DFT results

r2SCAN+SOC predicts that a S(O) center (4-fold site) in BaO2F (space group R3m) (1 in 16) has a density of states within about 0.4 eV of the Fermi level of 0.638 states/eV per atom.
r²SCAN predicts that a (001) slab of AuAsTe (space group C2/m) (19.7 Å film) has a calculated band gap of 0.00 eV.
rVV10 predicts that Pd5SnSe2 (space group I4/mmm) has a bulk modulus of 60 GPa.
PET-MAD-S 1.6 (machine-learned potential) predicts that Sb3TeSe (space group P2/m) (remark: doubtful: it relaxed to a cell whose proportions differ from the given one's by over 8%) has a volume of 30.0 Å³ per atom.
LDA gives LaNi3PtGa6 (space group Amm2) (remark: doubtful: it includes the strain energy of another functional's geometry) an energy of mixing from LaPt4Ga6 and LaNi4Ga6 in the P-6m2 structure of -2.988 meV/atom.
MACE-MPA-0 (machine-learned potential) predicts that Sr2RuCuO6 (space group I4/m) has a volume of 12.5 Å³ per atom.
HSE06 predicts that Zn2CdS2Se (space group Cmc2_1) has a median energy of the optical transitions of 7.119 eV.
PET-MAD-S 1.6 (machine-learned potential) gives B2NP (space group Pmn21) a lowest optical phonon at the zone centre (negative if imaginary) of 260.1 cm⁻¹.
LDA predicts that Hg substituting for Cd (site 2 of 2) in Cd2GeSiP4 (space group I-4) (1 in 10) has a calculated widest gap near the Fermi level of 1.296 eV and a calculated gap between filled and empty levels of 1.296 eV.
r²SCAN gives an In(Sn) center in ScFe2SnO6 (space group R3) (1 in 4) a lattice constant a of 5.237 Å, a lattice constant c of 14.06 Å, a mean distance from the doped site to its 6 nearest neighbours of 2.170 Å and a change in volume per atom of -0.099 %.
As measured, Ba3Y4O9 (R3) has a band gap of 5.59 eV (powder, diffuse reflectance). GW (G₀W₀@r2SCAN) gives Ba3Y4O9 (space group R3) a calculated widest gap near the Fermi level of 4.547 eV and a calculated gap between filled and empty levels of 4.547 eV.
HSE06 predicts that Zn substituting for Ga in Ca2GaAl2 (space group C2/m) (1 in 6) has a density of states within about 0.4 eV of the Fermi level of 0.370 states/eV per atom.